{"formula": "tetragonal MnRh₂Ti", "sg": "P4/mmm", "xc": "PET-OMat-S (machine-learned potential)", "remark": "not the ground state", "bulk elastic modulus [GPa]": 148}
{"formula": "tetragonal AlCdPt₆", "sg": "P4/mmm", "xc": "PBEsol", "bulk elastic modulus [GPa]": 237}
{"formula": "orthorhombic CoMnZn₄", "sg": "Immm", "case": "on the lattice of MnRuZn4", "xc": "MACE-MPA-0 (machine-learned potential)", "bulk elastic modulus [GPa]": 88}
{"formula": "trigonal BaFeO₆Se", "sg": "P312", "xc": "r2SCAN", "bulk elastic modulus [GPa]": 115}
{"formula": "tetragonal F₄La₂Se₂Sr", "sg": "I4/mmm", "case": "on the lattice of SrLa2S2F4", "xc": "PBEsol", "bulk elastic modulus [GPa]": 110}
{"formula": "trigonal AgLi₃Sc₄Se₈", "sg": "P3̄m1", "xc": "PET-OMAD-S (machine-learned potential)", "bulk elastic modulus [GPa]": 52}
{"formula": "monoclinic Co₇Na₄O₁₆", "sg": "P2₁", "xc": "r2SCAN", "bulk elastic modulus [GPa]": 120}
{"formula": "trigonal BeCd₅S₄Te₂", "sg": "P3m1", "xc": "PBEsol", "bulk elastic modulus [GPa]": 56}
{"formula": "AlB2-type B₂W", "expt.": "B2W (P63/mmc): bulk modulus = 349 GPa (powder, ultrasonic)", "xc": "r2SCAN", "bulk elastic modulus [GPa]": 347}
{"formula": "cubic CaHgKSb", "sg": "P4̄3m", "xc": "r2SCAN", "bulk elastic modulus [GPa]": 27}
{"formula": "tetragonal ClPrSe", "sg": "P4/nmm", "xc": "r2SCAN", "bulk elastic modulus [GPa]": 66}
{"formula": "Rb5RhTeO2", "sg": "P4/mmm", "case": "on the lattice of Rb5RhSeO2", "xc": "r2SCAN", "bulk elastic modulus [GPa]": 27}